Computed values

Crystal & Symmetry & System & experimental value & Method & Volume [Å³/atom] \\
\hline
In6GaAlN8 & P3m1 & +1.5% biaxial strain in the (0001) plane & - & MACE-MPA-0 (machine-learned potential) & 15 \\
Sr2TiRuO6 & P4/mmm & - & - & GGA-PBE & 12 \\
WC-type NbN & - & (0001) biaxial strain, ε = -1.5% & unstrained NbN (P-6m2): volume 10.44 Å³/atom (diffraction) & MACE-MPA-0 (machine-learned potential) & 11 \\
SrMnCO2 & Pmmm & -1% [100] uniaxial strain & - & GGA-PBEsol & 11 \\
AgCuSn & P3m1 & - & - & GGA-PBE & 19 \\
SrPd2As2 & I4/mmm & at 4 GPa & - & LDA & 18 \\
BaTaS3 & P6_3/mmc & - & volume 23.31 Å³/atom (diffraction) & GGA-PBEsol & 22 \\
1T-NbSe2 & - & (0001) biaxial strain, ε = -2% & unstrained NbSe2 (P-6m2): volume 22.24 Å³/atom (diffraction) & GFN1-xTB (tight binding) & 17 \\